When HgZnTe$_2$ (space group I$\bar{4}$2d) (at 1.5 GPa) is calculated with HISS (remark: without LO-TO splitting), the ω$_{max}$(Γ) is 193 1/cm.
When CaO (+1.6% biaxial strain in the (111) plane, other dimensions held) is calculated with r2SCAN meta-GGA (remark: without LO-TO splitting), the ω$_{max}$(Γ) is 261 1/cm. In the lab, unstrained CaO (Fm-3m) shows a highest zone-centre phonon of 311 cm⁻¹.
When InGa3N4 (space group R3m) is calculated with HSE06 hybrid DFT (remark: without LO-TO splitting), the ω$_{max}$(Γ) is 739 1/cm.
When hcp Fe (space group P63/mmc) (+1.5% biaxial strain in the (11-20) plane, other dimensions held) is calculated with r2SCAN meta-GGA (remark: without LO-TO splitting), the ω$_{max}$(Γ) is 306 1/cm.
When ZnAu$_2$F$_8$ (space group C2/m) is calculated with r²SCAN+rVV10 (remark: without LO-TO splitting), the ω$_{max}$(Γ) is 609 1/cm.
We ran MACE-MPA-0 (machine-learned potential) on YAl$_2$ (space group P6/mmm) (+2% biaxial strain in the (0001) plane, other dimensions held) (remark: without LO-TO splitting) and found that its ω$_{max}$(Γ) is 304 1/cm.
We ran GGA-PBEsol on zincblende HgSe (space group F$\bar{4}$3m) (-1.5% uniaxial strain along [111]) (remark: without LO-TO splitting) and found that its ω$_{max}$(Γ) is 127 1/cm. Experiment gives unstrained HgSe (F-43m) a highest zone-centre phonon of 132 cm⁻¹ (far-infrared reflectivity).
When Sc$_2$N (space group I4$_1$/amd) is calculated with PET-OMat-S (machine-learned potential) (remark: without LO-TO splitting), the ω$_{max}$(Γ) is 439 1/cm.
We ran GGA-PBEsol on ZnAl$_2$SeTe$_3$ (space group P1) (-1.5% uniaxial strain along [001]) (remark: without LO-TO splitting) and found that its ω$_{max}$(Γ) is 345 1/cm.
When In$_4$GaP$_4$As (space group I$\bar{4}$m2) is calculated with PET-OMat-S (machine-learned potential) (remark: without LO-TO splitting), the ω$_{max}$(Γ) is 325 1/cm.
When Sc$_3$C (space group R$\bar{3}$c) is calculated with SevenNet-0 (machine-learned potential) (remark: without LO-TO splitting), the ω$_{max}$(Γ) is 539 1/cm.
We ran HSE06 hybrid DFT on Zr$_4$NiCu (space group I422) (remark: without LO-TO splitting) and found that its ω$_{max}$(Γ) is 216 1/cm.